Computed values

L10 PdPt / DFT-PBEsol / bulk elastic modulus 249 GPa
rock-salt NaCl in Fm-3m, No. 225 / DFT-PBEsol / v_L (polycrystal) 4.588 km/s / polycrystalline transverse sound velocity 2.634 km/s / Θ_D (elastic) 310.6 K; vs measured: longitudinal speed of sound 4.555 km/s (rock salt, 300 K, Hill average from single-crystal constants, ultrasonic pulse), transverse speed of sound 2.65 km/s (halite), Debye temperature 308 K (calorimetric, from low-temperature specific heat)
calcite CaCO3 in R-3c, +1.5% uniaxial strain along [0001] / PET-OMAD-S (machine-learned potential) / average lattice thermal conductivity at 300 K 2.985 W m⁻¹ K⁻¹ / κ_lat ⊥ c at 300 K 2.908 W m⁻¹ K⁻¹ / c-axis phonon thermal conductivity κ_ph at T = 300 K 3.138 W m⁻¹ K⁻¹ / isotopically pure lattice thermal conductivity κ_pure at 300 K, averaged over x, y and z 3.000 W m⁻¹ K⁻¹; vs measured: unstrained CaCO3 (calcite, R-3c): thermal conductivity 3.4 W/(m K) (295 K), thermal conductivity 3.5 W/(m K) (in the basal plane, 273 K), thermal conductivity 3.4 W/(m K) (single crystal, along c, 323 K)
zinc-blende ZnTe / PBE+D3(BJ) / effective mass of electrons 0.08 m_e; vs measured: electron mass 0.12 m_e (average weighted mass)
Al3PAs2 in P3m1, No. 156, (10-10) in-plane biaxial strain of -1% / WC / computed E_gap 1.20 eV
3C-aluminium nitride / GW (G₀W₀@PBE) / computed E_g (direct) 5.768 eV; vs measured: AlN (F-43m): smallest direct gap 5.93 eV (film, spectroscopic ellipsometry)
lanthanum hexaboride in Pm-3m, No. 221, under 2.5 GPa pressure / DFT-PBEsol / intrinsic resistivity at 300 K 6.5 μΩ cm; vs measured: LaB6 (simple cubic, CsCl-type, Pm-3m) at ambient pressure: resistivity 15 μΩ cm (293 K)
GaAl3As4 (gallium aluminum arsenide) in P-4m2, No. 115 / PBE+D3(BJ) / computed E_g (direct) 1.488 eV; vs measured: Ga0.25Al0.75As (alloy, F-43m): smallest direct gap 2.42 eV (300 K, Schottky barrier photoresponse)
rutile germanium(IV) oxide in P42/mnm, No. 136 / PET-OMAD-S (machine-learned potential) / stiffness matrix element C44 145.6 GPa / ω_max(Γ) of the simulation cell 809.6 1/cm / ν_H 0.263 / v_L (polycrystal) 8.050 km/s / polycrystalline transverse sound velocity 4.563 km/s / Θ_D (elastic) 715.2 K; vs measured: C44 161.5 GPa (rutile structure, 298 K), Poisson's ratio 0.26 (tetragonal), longitudinal speed of sound 8.56 km/s (rutile, 298 K), transverse speed of sound 4.9 km/s (rutile, 298 K), Debye temperature 870 K (tetragonal)
zinc-blende BeS in F-43m, -1.5% uniaxial strain along [111] / DFT-PBE / computed E_gap 3.04 eV; vs measured: unstrained BeS (F-43m): band gap 5.5 eV
zinc-blende GaSb in F-43m, at 4 GPa / DFT-PBEsol / ν_H 0.296 / v_L (polycrystal) 4.386 km/s / polycrystalline transverse sound velocity 2.360 km/s / Θ_D (elastic) 262.5 K; vs measured: GaSb (F-43m) at ambient pressure: longitudinal speed of sound 4.26 km/s (298 K), transverse speed of sound 2.52 km/s, Debye temperature 265 K; GaSb (sphalerite, F-43m) at ambient pressure: Poisson's ratio 0.3
Nb3Sb in Pm-3n, -3.6% uniaxial strain along [001], other dimensions held / PET-MAD-S 1.6 (machine-learned potential) / energy difference ΔE with respect to the unstrained lattice 23.62 meV/atom / σ_uniaxial (tensile > 0) -11.97 GPa
rock-salt barium monotelluride in Fm-3m, No. 225, (001) in-plane biaxial strain of -1% / HSEsol / computed E_gap 2.14 eV
ScInAlN3 in P3m1 / PET-OMat-S (machine-learned potential) (remark: without LO-TO splitting) / ω_max(Γ) 643 1/cm
elemental potassium in Im-3m, No. 229 / DFT-r2SCAN / volume 76.5 Å^3/atom; vs measured: volume 72.23 Å³/atom (78 K, diffraction)
zinc-blende gallium monophosphide, +2.4% biaxial strain in (001), no Poisson relaxation / PBE+D3(BJ) / hole effective mass m_h* harmonically averaged over directions 0.178 m_e / energy difference ΔE with respect to the unstrained lattice 13.13 meV/atom / average in-plane stress (tensile positive) 4.014 GPa; vs measured: unstrained GaP (F-43m): hole mass 0.5 m_e (298 K)
cadmium monosulfide in Cmc21, No. 36 / DFT-PBEsol / bulk elastic modulus 62 GPa; vs measured: CdS (P63mc): bulk modulus 62 GPa
MgGeN2 in R-3m, +3% biaxial strain in the (0001) plane, other dimensions held / DFT-PBEsol / hole effective mass m_h* harmonically averaged over directions 0.527 m_e / energy difference ΔE with respect to the unstrained lattice 27.70 meV/atom / average in-plane stress (tensile positive) 14.63 GPa
Mo2CSi in Pmm2 / DFT-PBE / enthalpy of formation -0.02 eV/atom
HfGeN2 in R3m, No. 160 / PET-OMat-S (machine-learned potential) (remark: doubtful: it relaxed to a cell whose proportions differ from the given one's by over 8%) / bulk elastic modulus 134 GPa
Sn4Sb3As in Pm-3m / DFT-PBE / ω_max(Γ) of the simulation cell 125.6 1/cm
Os in P63/mmc, at 6 GPa / DFT-PBE / electronic DOS in a window of about ±0.2 eV centered on the Fermi energy 0.589 states/eV per atom / mean Fermi velocity ⟨v_F⟩ 7.817 10⁵ m/s / directionally averaged bare plasma frequency 8.476 eV / bare in-plane plasma frequency ω_p,ab 7.989 eV / c-axis Drude plasma frequency 9.373 eV / directionally averaged resistivity–mean free path product 5.532 10⁻¹⁶ Ω m²
RuCuAl2 in P4/mmm / MACE-MPA-0 (machine-learned potential) / volume 13.4 Å^3/atom
ε-titanium(II) hydride / DFT-PBE / volume 7.2 Å^3/atom; vs measured: volume 7.25 Å³/atom (diffraction)